Computed values

| compound | space group | functional | result | observed |
|---|---|---|---|---|
| hexagonal Ge$_2$MoN$_4$ | P6$_3$/mmc, #194 | HSE06 hybrid DFT | computed smallest direct gap 2.18 eV; computed band gap with SOC 1.51 eV | - |
| orthorhombic La$_2$SnS$_5$ | Pbam, #55 | HSE06 hybrid DFT | computed smallest direct gap 0.72 eV; computed band gap with SOC 0.57 eV | - |
| rhombohedral InAlO$_3$ | R3c, #161 | r2SCAN meta-GGA | computed smallest direct gap 3.13 eV | - |
| orthorhombic BaCu$_2$TiS$_4$ | Pbcm, #57 | HSE06 hybrid DFT | computed smallest direct gap 2.41 eV; computed band gap with SOC 2.40 eV | - |
| monoclinic Pb$_2$PtSn$_3$O$_{12}$ | P2/c, #13 | HSE06 hybrid DFT | computed smallest direct gap 1.59 eV; computed band gap with SOC 1.34 eV | - |
| LiAc2NbO6 | P21/c | HSE06 hybrid DFT | computed smallest direct gap 5.12 eV | - |
| monoclinic ordered Na$_{0.5}$Li$_{0.5}$AlO$_2$ | P2/m, #10 | HSE06 hybrid DFT | computed smallest direct gap 7.55 eV | - |
| tetragonal Zn$_4$BeS$_5$ | I-4m2, #119 | HSE06 hybrid DFT | computed smallest direct gap 3.76 eV | - |
| monoclinic Sr$_3$Si$_2$O$_7$ | P2$_1$/c, #14 | HSE06 hybrid DFT | computed smallest direct gap 5.85 eV | - |
| triclinic Na$_4$W$_5$S$_{20}$ | P1, #1 | HSE06 hybrid DFT | computed smallest direct gap 1.99 eV; computed band gap with SOC 1.88 eV | - |
| cubic RaThO$_3$ | Pm-3m, #221 | HSE06 hybrid DFT | computed smallest direct gap 4.37 eV | - |
| gamma′-V2O5 | Pnma | HSE06 hybrid DFT | computed smallest direct gap 3.31 eV | V2O5 (Pmmn): smallest direct gap = 2.3 eV (powder, diffuse reflectance) |
| Ba3In2O6 | R-3c | HSE06 hybrid DFT | computed smallest direct gap 4.30 eV; density ρ 6.70 g/cc; energy above the convex hull of competing phases -18 meV atom⁻¹ | - |
| cubic TaSi$_4$N$_7$ | F-43m, #216 | HSE06 hybrid DFT | computed smallest direct gap 3.00 eV; computed band gap with SOC 2.91 eV | - |
| rhombohedral PtSnI$_6$ | R-3, #148 | HSE06 hybrid DFT | computed smallest direct gap 0.99 eV | - |
| orthorhombic Rb$_2$ZnMn$_2$Se$_4$ | Ibam, #72 | r2SCAN meta-GGA | computed smallest direct gap 2.62 eV | - |